According to PET-MAD-S 1.6 (machine-learned potential), MgPbSSe in P4/mmm (on the lattice of MgCdSSe) (remark: without LO-TO splitting) has a top optical phonon of 240 cm⁻¹.

At the DFT (PBEsol) level, ordered BaS0.25Se0.75 in R-3m shows a bulk modulus of 42 GPa.

According to rVV10, YGeTe3 in P-31m has a mean electron mass of 0.36 electron masses.

According to DFT (r2SCAN), Pt2CuGa in P4/mmm has a density of states within about 0.2 eV of the Fermi level of 0.194 states/eV per atom, a mean Fermi velocity of 6.079 10⁵ m/s, a Drude plasma energy (mean over directions) of 4.212 eV, a Drude plasma energy (in the basal plane) of 3.770 eV, a Drude plasma energy (along c) of 4.979 eV and a resistivity times mean free path, ρλ (mean over directions) of 20.64 10⁻¹⁶ Ω m².

According to DFT (LDA), ordered BaTe0.25Se0.75 in R-3m has an energy of formation of -2.02 eV per atom.

According to SevenNet-0 (machine-learned potential), KTl2TaO4 in Cm (-1.5% biaxial strain in the (001) plane, other dimensions held) has an energy relative to the unstrained cell of 1.751 meV/atom and a mean in-plane stress, positive in tension of -0.880 GPa.

At the hybrid DFT (HSE06) level, TaW2S4 in C2/m (remark: without LO-TO splitting) shows a top optical phonon of 420 cm⁻¹.

According to DFT (PBEsol), AgHfPd2 in P4/mmm has a calculated band gap of 0.00 eV.

According to hybrid DFT (HSE06), ordered Ga0.25Al0.75N in P-43m has a calculated band gap of 4.66 eV. Measurements on Ga0.25Al0.75N (alloy, wurtzite, P63mc) find a band gap of 5.25 eV (film, 300 K, deep-UV photoluminescence).

At the r²SCAN+SOC level, GaAlNP in R3m shows a density of states within about 0.2 eV of the Fermi level of 0.055 states/eV per atom.

At the PET-MAD-S 1.6+D3(BJ) (machine-learned potential) level, Zn6Te5S in Cm (+1% biaxial strain in the (001) plane) (remark: without LO-TO splitting) shows a top optical phonon of 278 cm⁻¹.

According to DFT (PBEsol), MgGa4O7 in C2/c (at 6 GPa) has a volume of 11.8 Å³ per atom.

According to DFT (PBEsol), ordered Mg0.75Hg0.25S in P-43m (at 2 GPa) (remark: without LO-TO splitting) has a top optical phonon of 365 cm⁻¹.

According to DFT (PBEsol), LaYCu2Ga6 in Amm2 has an elastic Debye temperature of 330.0 K.

According to r²SCAN+rVV10, HfZrS2Te2 in P-3m1 (+1.5% biaxial strain in the (0001) plane) has a lowest optical phonon at the zone centre (negative if imaginary) of 24.93 cm⁻¹.

At the hybrid DFT (HSE06) level, Cs2NaZnF6 in Fm-3m shows a volume of 17.0 Å³ per atom.

At the DFT (r2SCAN) level, CdSnSe2 in C2/m shows a volume of 25.0 Å³ per atom.

According to DFT (PBEsol), NiPt2Pd in P4/mmm has a net moment of 0.42 μB per atom.

According to WC, Ti2N in P-31m has a density of states within about 0.2 eV of the Fermi level of 0.854 states/eV per atom.

At the optB88-vdW level, In3BN3P in P3m1 (-2% isotropic strain within the (11-20) plane) shows an energy relative to the unstrained cell of 9.840 meV/atom and a mean in-plane stress, positive in tension of -5.185 GPa.

At the M11-L level, Al3PAsSb in P3m1 shows a calculated band gap of 1.38 eV.

According to optB86b-vdW, MnC2N2SeS in Cm (remark: not the ground state) has a net moment of 0.71 μB per atom.

At the r²SCANh+SOC level, Sr4OSe3 in Pmmm shows a calculated smallest direct gap of 2.817 eV.

At the r²SCAN+D3(BJ) level, LaBiO4 in I41/a shows a static permittivity of 40.1.